Simulation summary

| Crystal | Symmetry | System | Functional | Theoretical smallest valence-to-conduction band gap at the same k-point [eV] | lab value |
|---|---|---|---|---|---|
| GeSiO4 | P21 | +1.5% biaxial strain in the (001) plane | B3LYP | 6.052 | - |
| M'-yttrium tantalate | - | - | PBE0@PBE | 7.024 | YTaO4 (C2/c): optical gap = 5.0 eV (single crystal, absorption edge from Tauc plots of polarized transmittance) |
| Ta2O5 | I4/mmm | - | GGA-PBE | 1.690 | Ta2O5 (Amm2): band gap = 4.0 eV (powder, diffuse reflectance) |
| C3Si2 | R3m | - | r2SCANh | 2.481 | - |
| rock-salt lithium chloride | - | +1% biaxial strain in the (111) plane | HSE | 7.691 | unstrained LiCl (Fm-3m): band gap = 9.5 eV (approximate, exciton absorption not clearly separated, optical absorption) |
| Sc2SeTe2 | - | 2D sheet | GGA-PBEsol | 1.050 | - |
| Pb6SeS2Te3 | P31m | - | GGA-PBE | 1.050 | - |
| YSi2TaO8 | I-4m2 | - | PBE0@PBE | 6.437 | - |
| RbBr2I | P4/mmm | - | GW (G0W0@LDA) | 2.467 | - |
| matlockite-type SrFBr | P4/nmm | - | WC | 5.035 | - |
| cubic sodium tantalate | Pm-3m | - | HSE | 4.609 | NaTaO3 (perovskite, Pnma): band gap = 4.0 eV (powder, solid-state synthesis at 850 °C) |
| Ga2AlPAs2 | P3m1 | -0.5% biaxial strain in the (0001) plane | HSE06@PBE | 1.598 | - |
| InGaZnO4 | R3m | -4.5% uniaxial strain along [0001] | r²SCAN | 1.861 | unstrained InGaZnO4 (R-3m): band gap = 3.5 eV (single crystal) |
| 2H-copper gallium oxide | - | +3% biaxial strain in the (0001) plane | GGA-PBE | 1.262 | unstrained CuGaO2 (Pna21): band gap = 1.47 eV (powder, diffuse reflectance absorption edge) |
| ideal β-cristobalite germanium dioxide | - | - | revPBE | 2.950 | GeO2 (rutile, P42/mnm): band gap = 4.68 eV (10 K, optical absorption) |
| Ge5SiN8 | R-3m | +1.5% biaxial strain in the (0001) plane | PW91 | 1.777 | - |
| half-Heusler TiNiSi | - | +0.8% uniaxial strain along [111] | HSEsol | 1.706 | - |
| ordered Ge0.2Si0.8C | Cm | at 8 GPa | HSE06@PBE | 2.922 | - |
| MoSSe | P63mc | - | GGA-PBEsol | 1.594 | - |
| wurtzite cadmium sulfide | P63mc | - | GW (G0W0@PBE) | 2.220 | band gap = 2.4 eV (295 K) |
| 2H-SnS2 | P-3m1 | - | GW (G0W0@PBE) | 2.629 | smallest direct gap = 2.88 eV (optical measurement) |
| ordered Mg0.5Zn0.5Se | P3m1 | - | rSCAN | 2.289 | - |
| RbAuO2 | Cmcm | - | DFT-LDA | 1.871 | - |
| tin dioxide | P6222 | - | HSE06+D3(BJ)-ATM | 3.801 | SnO2 (P42/mnm): band gap = 3.5 eV (n-type electrode) |